Ga$_{5}$PAsSb$_{3}$ (space group R3m), +0.8% (10$\bar{1}$0) biaxial strain; r²SCAN; lowest ω$_{opt}$(Γ) (< 0 if imaginary) 37.39 cm^-1
AgReF$_{6}$ (space group R$\bar{3}$); WC; net magnetic moment μ 0.25 μ_B/atom
VTi$_{3}$C$_{3}$N (space group Amm2); WC; DOS within ~0.2 eV of E$_{F}$ 0.368 states/eV per atom
Tl$_{2}$RbKO$_{2}$ (space group Cm); r2SCAN+D3(BJ); average volume per atom 24.0 Å^3/atom
AuHg2GaTe4 (space group I-42m, no. 121); LDA (remark: doubtful: it includes the strain energy of another functional's geometry); heat of formation -0.11 eV atom⁻¹
MnMo$_{2}$Fe (space group F$\bar{4}$3m); HSE06; net magnetic moment μ 1.76 μ_B/atom
Ni$_{5}$V (space group C2/m), +1.5% uniaxial strain parallel to [001]; r2SCAN+rVV10; DOS within ~0.2 eV of E$_{F}$ 0.982 states/eV per atom; E$_{strained}$ − E$_{unstrained}$ 1.804 meV per atom; uniaxial tensile stress (negative in compression) 3.555 GPa
trilithium antimonide (space group Fm$\bar{3}$m), +3.6% [110]/[001] shear strain; AM05 (remark: without LO-TO splitting); top zone-centre optical mode 394 cm^-1
NbIrSn (space group F-43m); HSE06 (remark: doubtful: it includes the strain energy of another functional's geometry); heat of formation -0.75 eV atom⁻¹
germanium (space group Cmcm); LDA; average volume per atom 23.6 Å^3/atom [experiment: Ge (Fd-3m): volume = 22.64 Å³/atom (298 K, diffraction)]
MgIn2Sc3Cu6 (space group Immm); HSE12s; theoretical bandgap 0.00 eV
hcp elemental ruthenium (space group P6$_{3}$/mmc), +3% uniaxial strain parallel to [0001]; LDA (remark: doubtful); E$_{strained}$ − E$_{unstrained}$ 22.52 meV per atom
ilmenite-type nickel titanium trioxide, -1.5% uniaxial strain parallel to [0001]; HSE06 (remark: not the ground state); highest spin moment of any atom 1.737 Bohr magnetons; E$_{strained}$ − E$_{unstrained}$ 1.694 meV per atom; uniaxial tensile stress (negative in compression) -3.594 GPa [experiment: unstrained NiTiO3 (R-3): ordered moment = 2.25 μB (for Ni)]
Zr$_{2}$TiBa$_{3}$O$_{9}$ (space group P$\bar{3}$m1); HSE06; heat of formation -3.35 eV atom⁻¹
NbTiCN (space group P$\bar{3}$m1); PET-MAD-S 1.6 (machine-learned potential); C$_{44}$ 118.8 GPa; Hill-averaged Poisson ratio 0.242; longitudinal wave speed c$_{L}$ in a polycrystal 8.520 km s⁻¹; polycrystalline shear wave velocity 4.969 km s⁻¹; elastic Debye temperature θ$_{D}$ 743.1 K [experiment: NbTiCN (alloy, Fm-3m): Poisson's ratio = 0.22 (sound velocity)]
ZnTi$_{3}$N$_{2}$ (space group P6$_{3}$/mmc); SG4; heat of formation -1.36 eV atom⁻¹
CsY$_{2}$RbS$_{4}$ (space group P$\bar{6}$m2); PBEsol+SOC; hole effective mass (harmonic mean over directions) 0.798 m_0; G$_{Hill}$ 27.55 GPa; aggregate Young's modulus Y (VRH) 68.87 GPa; C$_{11}$ 83.47 GPa; C$_{12}$ 28.12 GPa
ScSbO$_{4}$ (space group Cmmm); LMBJ; m$_{e}$* 0.45 m_0
BaHN (space group I4mm); optB88-vdW; heat of formation -0.75 eV atom⁻¹ [experiment: BaHN (Fm-3m): formation enthalpy = -53.8 kcal/mol, or -0.778 eV/atom (298 K)]
Ga$_{2}$In$_{2}$Ba (space group I4/mmm), (110) biaxial strain, ε$_{∥}$ = +3.6%, ε$_{⊥}$ = 0; r2SCAN+D3(BJ); DOS within ~0.2 eV of E$_{F}$ 0.265 states/eV per atom
Mn$_{2}$LuSi$_{2}$ (space group I4/mmm); HSE06 (remark: doubtful); heat of formation -0.49 eV atom⁻¹
dithallium sulfide (space group P$\bar{3}$m1); GGA-PBEsol (remark: doubtful: it relaxed to a cell whose proportions differ from the given one's by over 8%); maximum zone-centre vibrational frequency of the computational cell 207.3 cm^-1
IrPtRu2Ni4Si4 (space group I4mm); r²SCAN; spin polarisation near the Fermi level -27.88 %; highest spin moment of any atom 0.824 Bohr magnetons
monoclinic lutetium oxide fluoride; DD-RSH-CAM+SOC; theoretical bandgap 8.53 eV